DFT results

r²SCAN+rVV10 gives KPtIn (space group P2_1/c) a ρ of 6.90 g/cm³, a decomposition energy ΔEd (compound minus competing phases) of 126 meV atom⁻¹, a cohesive energy Ec of 3.52 eV/atom and an electronic density of states at the Fermi level N(EF) of 0.33 per eV per atom.
r²SCAN+rVV10 predicts that the Rb2HgCd2Te4 (011) surface (space group Ibam) has a specific surface energy of 0.3 J/m².
r²SCAN+rVV10 gives C17H23 (space group P-3) a formation energy of -0.2 eV/atom.
r²SCAN predicts that the α-NbPd3 (001) surface has a specific surface energy of 2.2 J/m².
r²SCAN predicts that Cs2Ta3IO12 (space group P4_332) has a ρ of 6.67 g/cm³, a decomposition energy ΔEd (compound minus competing phases) of -54 meV atom⁻¹ and a cohesive energy Ec of 5.73 eV/atom.
SCAN gives Sr4Bi2O (space group P4/nmm) a formation energy of -1.5 eV/atom.
HSE predicts that TlGaTe2 (space group C2/c) has a net spin moment of 0.0 Bohr magnetons per atom.
r²SCAN gives a neutral C vacancy in Nb4AlC2 (space group P6_3/mmc) a net moment change per monovacancy (ΔM_vac) of 0.00 μB.
a learned potential, on a structure that the potential relaxed and DFT didn't predicts that ordered Cs0.5Li0.5CuTe2 (space group I-42m) has a volume of the MLFF-optimized structure without DFT optimization of 32.66 Å³ per atom, an energy of formation ΔEf from a machine-learned interatomic potential at the geometry optimized with that potential rather than DFT of -0.466 eV/atom and a machine-learned force field energy above the hull of competing phases (MLFF-optimised geometry, not optimised by DFT) of 104 meV atom⁻¹.
r²SCAN gives the Pd7B4 (31-1) surface (space group C2/c) a specific surface energy of 1.4 J/m².
r²SCAN, for its lowest face predicts that BeCN2 (space group P-3c1) has a surface energy of 0.37 J/m² and a surface ionization energy of 5.85 eV.
r²SCAN gives the CuAu5In (20-1) surface (space group P2_1/m) a specific surface energy of 0.8 J/m².
In experiments on NaVO3 (C2/c), the band gap is 3.1 eV (powder, 295 K, diffuse reflectance). r²SCAN+rVV10 gives metamunirite (NaVO3) a calculated bandgap energy of 3.4 eV.
HSE gives RbCu9MgMnSb4S13 (space group C2) a calculated bandgap energy of 1.9 eV.
r²SCAN gives the Y3Ni8Ge8 (105) surface (space group I4/mmm) (no spin) a work function φ of 4.1 eV.
band alignment (HSE06, as a correction to r²SCAN+rVV10) predicts that the (110) surface of LiMgBeAlTe4 (space group I-4) (against: water) (remark: from the mean of two faces 0.3 eV apart; about 0.5 eV less on a face of like energy) has an E(O₂/H₂O) − EV (HSE06, pH 7) of 0.77 eV and a lesser of the H₂ and O₂ evolution margins in neutral water at the lowest-energy facet with the HSE06 hybrid functional of 0.77 eV.
HSE predicts that AlSi3As4 (space group P4_332) has an atomic volume of 24 Å³ per atom.
r²SCAN predicts that the Li2CaMgAl2N4 (100) surface (space group P-1) has a specific surface energy of 1.0 J/m².
the study of doping limits (r²SCAN, against HSE06's band edges) gives RbKO (space group F-43m) an n-type Fermi-level pinning position below the conduction band edge of 0.75 eV.
r²SCAN predicts that the Mn8Si2B3 (001) surface (space group Pmmn) has an adsorption energy of intact N2 (r²SCAN) of -0.96 eV.
HSE predicts that InSbO2F4 (space group P2_1/c) has a calculated bandgap energy of 3.1 eV.
r²SCAN predicts that TaSbO5 (space group Cc) has a net spin moment of 0.0 Bohr magnetons per atom.
r²SCAN gives Ta5Os8Ir27 (space group P-6m2) a formation energy of -0.3 eV/atom.
HSEsol predicts that PbIn16Se7S16 (space group Cmm2) has a ρ of 4.31 g/cm³.